Volume, by material and method

Gd3InN (Pm-3m): calculated: r2SCAN+rVV10 22.89 Å³/atom; DFT (PBE) 23.32 Å³/atom; r2SCAN meta-GGA 23.19 Å³/atom | lab: 23.00 Å³/atom (diffraction)
double perovskite Ba2NiMoO6: calculated: DFT (PBE) 13.28 Å³/atom; HSE06 hybrid DFT 13 Å³/atom; DFT (PBEsol) 12.73 Å³/atom | lab: 13.03 Å³/atom (diffraction)
MgCd3(SeO3)4 (P-1): calculated: r2SCAN meta-GGA 14.73 Å³/atom | lab: 14.72 Å³/atom (298 K, diffraction)
Cu3As (I-43d): calculated: DFT (PBEsol) 13.4 Å³/atom; PET-OMAD-S (machine-learned potential) 13.45 Å³/atom; r2SCAN meta-GGA 13.7 Å³/atom | lab: 13.91 Å³/atom (diffraction)
Sm(HSeO3)(SeO3)·2H2O (P212121): calculated: r2SCAN+rVV10 11.79 Å³/atom | lab: 12.03 Å³/atom (293 K, diffraction)
CsMnO4 (Pnma): calculated: r2SCAN+U 19.14 Å³/atom; r2SCAN+rVV10 18.17 Å³/atom; r2SCAN meta-GGA 19.14 Å³/atom | lab: 19.32 Å³/atom (diffraction)
PrNi2Si2 (I4/mmm): calculated: r2SCAN meta-GGA 15.84 Å³/atom; r2SCAN+rVV10 15.43 Å³/atom; DFT (PBE) 15.66 Å³/atom | lab: 15.72 Å³/atom (diffraction)
scheelite-type AgTcO4 (I41/a): calculated: HSE06 hybrid DFT 14.61 Å³/atom; DFT (PBE) 14.62 Å³/atom; DFT (PBEsol) 13.05 Å³/atom | lab: 13.84 Å³/atom (100 K, diffraction)
LuV2Al20 (Fd-3m): calculated: r2SCAN meta-GGA 16.09 Å³/atom | lab: 16.61 Å³/atom (diffraction)
Tl2TeS3 (Pnma): calculated: r2SCAN meta-GGA 28.75 Å³/atom; r2SCAN+rVV10 27.19 Å³/atom | lab: 27.41 Å³/atom (293 K, diffraction)
Ba3Ga3TaSi2O14 (P321): calculated: DFT-LDA 13.85 Å³/atom; DFT (PBEsol) 14.1 Å³/atom; HSE06 hybrid DFT 14.3 Å³/atom | lab: 14.17 Å³/atom (298 K, diffraction)
2H-MoTe2: calculated: DFT (PBE) 28 Å³/atom; DFT-LDA 24.07 Å³/atom; r2SCAN meta-GGA 27.01 Å³/atom | lab: 24.96 Å³/atom (diffraction)
Sr2PdO3 (Immm): calculated: HSE06 hybrid DFT 15.02 Å³/atom; DFT-LDA 14.35 Å³/atom; DFT (PBE) 15.53 Å³/atom | lab: 15.05 Å³/atom (diffraction); 15.10 Å³/atom (diffraction)
(NH4)3Zr2(SO4)F9·2H2O (C2/m): calculated: r2SCAN+rVV10 8.7 Å³/atom | lab: 9.04 Å³/atom (diffraction)
pyrochlore AgSbO3: calculated: DFT (PBE) 14.18 Å³/atom; DFT-LDA 13.18 Å³/atom; DFT (PBEsol) 13.63 Å³/atom | lab: 13.44 Å³/atom (298 K, diffraction)
BaYb2CoO5 (Pnma): calculated: r2SCAN+U 13.37 Å³/atom | lab: 13.37 Å³/atom (diffraction)